First-principles data

tetragonal ZnS3 (P-42_1m, #113), neutral V_Zn center by r2SCAN => change in net magnetic moment per vacancy 1.95 μB
Pd grown at 530 K and 0.5 ML/s on Pd(100) under a strain of −2% by PBE => surface diffusion barrier on terraces 0.703 eV
cubic Laves phase lanthanum dialuminide, (111) surface plane by RPBE => ΔE_C (RPBE) 2.33 eV
TlPb2Cl7 (C2/m) by r²SCAN+rVV10 => E_form -1.18 eV atom⁻¹
Si, doped with 10^19.84 cm⁻³ Ga and 10^19.6 cm⁻³ As, grown at 1200 °C by VASP (PBEsol) => log10 of the p-type carrier density in 1/cm³ 19.47, log10 of the solid solubility limit in atoms/cm³ 20.41, dopant supersaturation -0.204 eV
Cs2BeTiO4 (F-43m) by r2SCAN => theoretical density 4.92 g/cm^3, E_hull (compound itself excluded from the hull) 44 meV/atom, crystal binding energy relative to isolated atoms 5.31 eV atom⁻¹
tetragonal WPt (P4/mmm, #123) by PBE => total magnetic moment per atom 0.00 μB/atom
monoclinic KTl3UO5 (Cm, #8) by r2SCAN => E_form -1.98 eV atom⁻¹
orthorhombic BaPdH (Cmcm, #63), (150) surface plane by r2SCAN (remark: perhaps lowered by a distortion) => surface energy γ 0.35 J/m^2
hexagonal MgAu8 (P-62m, #189) by r2SCAN => E_form -0.12 eV atom⁻¹
Ba2PdBi (Fm-3m), (111) surface by r2SCAN (remark: perhaps lowered by a distortion) => surface energy γ 0.18 J/m^2
orthorhombic Cs2Al2Si3O10 (Fdd2, #43) by r2SCAN => theoretical density 3.35 g/cm^3, E_hull (compound itself excluded from the hull) 12 meV/atom, crystal binding energy relative to isolated atoms 6.04 eV atom⁻¹
GaAs strained by +0% and capped with Ga3InAs4, anion layer first by our DFT code (LDA) (remark: positive if it keeps its carrier in the second material) => conduction band offset (CBO) -0.183 eV
hexagonal BaAs4O6S (P6/mmm, #191) by optB86b-vdW => total magnetic moment per atom 0.00 μB/atom
orthorhombic Ba3PtO (Pnma, #62) by a learned potential, on a structure that the potential relaxed and DFT didn't => MLIP-relaxed volume (no DFT relaxation) 28.72 A^3/atom, ΔEf with both energy and relaxation from an ML potential instead of DFT -1.431 eV atom⁻¹, MLIP energy above competing phases (MLIP-relaxed structure, no DFT relaxation) 55 meV/atom
orthorhombic TlCuHfS3 (Cmcm, #63) by r²SCAN+rVV10 => V/N 20.9 A^3/atom
HfO2: the (−111) surface of monoclinic HfO2 with 1 N, 1 O and 2 H added, structure 5c33ff by our DFT code (PBEsol) => energy relative to the starting structure -4.51 eV
cubic strontium difluoride (Fm-3m, #225) by r²SCAN+U => total magnetic moment per atom 0.00 μB/atom
orthorhombic MgVO3 (Cmcm, #63) by r²SCAN+U => V/N 13.9 A^3/atom [lab value: MgVO3 (Cmmm): volume = 13.88 Å³/atom (diffraction)]
Zr2ReRh (Fm-3m), (110) surface by r²SCAN+rVV10 => work function 4.32 eV
tetragonal PrCo2B2 (I4/mmm, #139), (001) surface plane by r2SCAN => adsorption energy of intact CH4 (r²SCAN) -0.12 eV
NaCl-type lanthanum monoxide, (311) surface plane by r²SCAN+rVV10 => work function 2.55 eV
Cu–0.4% Nb with a grain size of 30 nm and Σ5(310) grain boundaries by PBE => host-metal activation energy in the covered boundary 1.41 eV, energy of the segregated relative to the unsegregated state -1.40 eV
Ba6SrO2(O2)5 (Cm) by HSE06 => calculated band gap 3.63 eV
hexagonal Ba2Ni2Br (P-6m2, #187) by r2SCAN => V/N 28.4 A^3/atom
solid solution of 50 mol% SnSe in SnS, Na-doped at a level of 10^19 cm⁻³, after growth at 700 °C with anion share 1 by VASP (PBEsol with hybrid band edges) => log10 of the p-type carrier density in 1/cm³ 19.83, log10 of the compensating charge density in e/cm³ 15.19, dopant supersaturation -0.478 eV
20 µm of hexagonal (2H) carbon with a dopant density of 2×10¹⁵ cm⁻³ by VASP (PBE) (remark: an upper limit) => log₁₀ tunnelling current density at breakdown -20 A/cm²
Si(001) surface with 3 added Ge (configuration 611358) by our DFT code (PBEsol) => energy relative to the starting structure 0.09 eV
cubic MgNi2Sn (Fm-3m, #225) by r2SCAN => V/N 14.3 A^3/atom [lab value: volume = 14.17 Å³/atom (diffraction)]
hexagonal AmO (americium(II) oxide) (P6_3mc, #186) by r2SCAN => theoretical density 10.77 g/cm^3, crystal binding energy relative to isolated atoms 5.39 eV atom⁻¹, DOS at the Fermi level 0.224 per eV per atom [lab value: AmO (fcc, Fm-3m): density = 13.397 g/cm³]
orthorhombic LiZn2AlTe4 (Pnma, #62) by r²SCAN+rVV10 => E_form -0.64 eV atom⁻¹
CdTe, doped with 10^16.5 cm⁻³ Li, grown at 450 °C with anion share 1 by VASP (PBEsol with hybrid band edges) => log10 of the p-type carrier density in 1/cm³ 15.93, acceptor level above the valence band maximum 0.0498 eV, log10 of the compensating charge density in e/cm³ 16.06, dopant supersaturation -0.471 eV